Simulation summary

crystal & symmetry & system & functional & volume [Å³/atom] & measured \\
\hline
B1 YBi & - & - & r²SCAN+rVV10 & 31.1 & - \\
SnCl2 & P-3m1 & no spin & r²SCAN+rVV10 & 29.6 & SnCl2 (Pnma): volume 26.49 Å³/atom (diffraction) \\
tetragonal HfMo2O8 & No. 126 & - & r2SCAN meta-GGA & 14.9 & - \\
trigonal PTeI & No. 156 & - & optB86b-vdW & 29.5 & - \\